With SevenNet-l3i5 (machine-learned potential), we obtain for NiSi (P4/mmm) (remark: doubtful: it relaxed to a cell whose proportions differ from the given one's by over 8%) a volume per atom of 11.3 Å3/atom. Experimentally, NiSi (Pnma) has a volume of 12.10 Å³/atom (diffraction). Calculations on sylvanite AuAgTe₄ (+1.5% uniaxial strain parallel to [010]) with DFT-PBEsol yield a total energy per atom referenced to zero strain of 0.568 meV atom⁻¹ and a uniaxial stress (tension positive) of 0.465 GPa.